Calculated properties

| Compound | Space group | Functional | Result | measured |
|---|---|---|---|---|
| orthorhombic NdPd2Si | Pnma | r2SCAN | temperature coefficient of resistivity at 300 K 0.35 % per K; electrical resistivity at 77 K 18 uOhm cm; lowest 8 nm nanowire resistivity among the three axes at 300 K 100 uOhm cm; current-weighted average electron MFP ⟨ℓ⟩ at 300 K 3.6 nm; Drude momentum relaxation time at 300 K 9.2 fs; κ$_{el}$ at 300 K from the Wiedemann–Franz relation 7.6 W/(m K) | - |
| Ir$_{2}$Si | Pnma | PBEsol with spin–orbit coupling | temperature coefficient of resistivity at 300 K 0.36 % per K; electrical resistivity at 77 K 11 uOhm cm; lowest 8 nm nanowire resistivity among the three axes at 300 K 71 uOhm cm; current-weighted average electron MFP ⟨ℓ⟩ at 300 K 3.3 nm; Drude momentum relaxation time at 300 K 10 fs; κ$_{el}$ at 300 K from the Wiedemann–Franz relation 11 W/(m K) | - |
| Ti$_{5}$CN$_{4}$ | Immm | r2SCAN | temperature coefficient of resistivity at 300 K 0.45 % per K; electrical resistivity at 77 K 1.3 uOhm cm; lowest 8 nm nanowire resistivity among the three axes at 300 K 23 uOhm cm; current-weighted average electron MFP ⟨ℓ⟩ at 300 K 4.3 nm; Drude momentum relaxation time at 300 K 6.0 fs; κ$_{el}$ at 300 K from the Wiedemann–Franz relation 41 W/(m K) | - |
| Hg$_{7}$Rb$_{2}$ | P$\bar{3}$m1 | PBEsol with spin–orbit coupling | temperature coefficient of resistivity at 300 K 0.34 % per K; electrical resistivity at 77 K 13 uOhm cm; lowest 8 nm nanowire resistivity among the three axes at 300 K 73 uOhm cm; current-weighted average electron MFP ⟨ℓ⟩ at 300 K 4.7 nm; Drude momentum relaxation time at 300 K 5.8 fs; κ$_{el}$ at 300 K from the Wiedemann–Franz relation 14 W/(m K) | - |
| MoP | P-6m2 | r2SCAN | temperature coefficient of resistivity at 300 K 0.41 % per K; electrical resistivity at 77 K 0.96 uOhm cm; lowest 8 nm nanowire resistivity among the three axes at 300 K 17 uOhm cm; current-weighted average electron MFP ⟨ℓ⟩ at 300 K 11 nm; Drude momentum relaxation time at 300 K 14 fs; κ$_{el}$ at 300 K from the Wiedemann–Franz relation 66 W/(m K) | - |
| Au$_{4}$Lu | I4/m | r2SCAN | temperature coefficient of resistivity at 300 K 0.34 % per K; electrical resistivity at 77 K 2.4 uOhm cm; lowest 8 nm nanowire resistivity among the three axes at 300 K 25 uOhm cm; current-weighted average electron MFP ⟨ℓ⟩ at 300 K 16 nm; Drude momentum relaxation time at 300 K 16 fs; κ$_{el}$ at 300 K from the Wiedemann–Franz relation 67 W/(m K) | - |
| CoLaGe$_{3}$ | I4mm | r2SCAN | temperature coefficient of resistivity at 300 K 0.36 % per K; electrical resistivity at 77 K 4.0 uOhm cm; lowest 8 nm nanowire resistivity among the three axes at 300 K 40 uOhm cm; current-weighted average electron MFP ⟨ℓ⟩ at 300 K 8.7 nm; Drude momentum relaxation time at 300 K 15 fs; κ$_{el}$ at 300 K from the Wiedemann–Franz relation 28 W/(m K) | - |
| ordered Zr$_{0.5}$Ti$_{0.5}$Sb$_{0.5}$P$_{0.5}$ | P6$_{3}$mc | PBEsol with spin–orbit coupling | temperature coefficient of resistivity at 300 K 0.39 % per K; electrical resistivity at 77 K 3.7 uOhm cm; lowest 8 nm nanowire resistivity among the three axes at 300 K 69 uOhm cm; current-weighted average electron MFP ⟨ℓ⟩ at 300 K 14 nm; Drude momentum relaxation time at 300 K 33 fs; κ$_{el}$ at 300 K from the Wiedemann–Franz relation 22 W/(m K) | - |
| silver subfluoride (Ag$_{2}$F) | P$\bar{3}$m1 | r2SCAN | temperature coefficient of resistivity at 300 K 0.36 % per K; electrical resistivity at 77 K 2.8 uOhm cm; lowest 8 nm nanowire resistivity among the three axes at 300 K 27 uOhm cm; current-weighted average electron MFP ⟨ℓ⟩ at 300 K 16 nm; Drude momentum relaxation time at 300 K 14 fs; κ$_{el}$ at 300 K from the Wiedemann–Franz relation 48 W/(m K) | - |
| CuV$_{3}$ | Cmmm | r2SCAN | temperature coefficient of resistivity at 300 K 0.39 % per K; electrical resistivity at 77 K 2.8 uOhm cm; lowest 8 nm nanowire resistivity among the three axes at 300 K 30 uOhm cm; current-weighted average electron MFP ⟨ℓ⟩ at 300 K 3.5 nm; Drude momentum relaxation time at 300 K 6.9 fs; κ$_{el}$ at 300 K from the Wiedemann–Franz relation 28 W/(m K) | - |
| Zr$_{5}$C$_{3}$As$_{2}$ | R$\bar{3}$m | r2SCAN | temperature coefficient of resistivity at 300 K 0.42 % per K; electrical resistivity at 77 K 3.3 uOhm cm; lowest 8 nm nanowire resistivity among the three axes at 300 K 36 uOhm cm; current-weighted average electron MFP ⟨ℓ⟩ at 300 K 4.8 nm; Drude momentum relaxation time at 300 K 8.7 fs; κ$_{el}$ at 300 K from the Wiedemann–Franz relation 21 W/(m K) | - |
| InZn$_{2}$Rh$_{4}$Hf | P4/mmm | r2SCAN | temperature coefficient of resistivity at 300 K 0.36 % per K; electrical resistivity at 77 K 1.3 uOhm cm; lowest 8 nm nanowire resistivity among the three axes at 300 K 21 uOhm cm; current-weighted average electron MFP ⟨ℓ⟩ at 300 K 39 nm; Drude momentum relaxation time at 300 K 48 fs; κ$_{el}$ at 300 K from the Wiedemann–Franz relation 97 W/(m K) | - |
| zirconium silicon telluride | P4/nmm | PBEsol with spin–orbit coupling | temperature coefficient of resistivity at 300 K 0.39 % per K; electrical resistivity at 77 K 3.6 uOhm cm; lowest 8 nm nanowire resistivity among the three axes at 300 K 100 uOhm cm; current-weighted average electron MFP ⟨ℓ⟩ at 300 K 28 nm; Drude momentum relaxation time at 300 K 51 fs; κ$_{el}$ at 300 K from the Wiedemann–Franz relation 24 W/(m K) | - |
| β-tungsten | - | PBEsol with spin–orbit coupling | temperature coefficient of resistivity at 300 K 0.36 % per K; electrical resistivity at 77 K 4.1 uOhm cm; current-weighted average electron MFP ⟨ℓ⟩ at 300 K 8.7 nm; Drude momentum relaxation time at 300 K 16 fs; κ$_{el}$ at 300 K from the Wiedemann–Franz relation 27 W/(m K); Drude plasma energy 3.3 eV | W (Im-3m): plasma energy 6.41 eV (Drude fit by eye to infrared optical constants) |
| Au$_{2}$CaSi$_{2}$ | I4/mmm | PBEsol with spin–orbit coupling | temperature coefficient of resistivity at 300 K 0.36 % per K; electrical resistivity at 77 K 2.7 uOhm cm; lowest 8 nm nanowire resistivity among the three axes at 300 K 28 uOhm cm; current-weighted average electron MFP ⟨ℓ⟩ at 300 K 10 nm; Drude momentum relaxation time at 300 K 11 fs; κ$_{el}$ at 300 K from the Wiedemann–Franz relation 49 W/(m K) | - |
| TiSi | Cmcm | r2SCAN | temperature coefficient of resistivity at 300 K 0.42 % per K; electrical resistivity at 77 K 1.3 uOhm cm; lowest 8 nm nanowire resistivity among the three axes at 300 K 37 uOhm cm; current-weighted average electron MFP ⟨ℓ⟩ at 300 K 15 nm; Drude momentum relaxation time at 300 K 31 fs; κ$_{el}$ at 300 K from the Wiedemann–Franz relation 43 W/(m K) | - |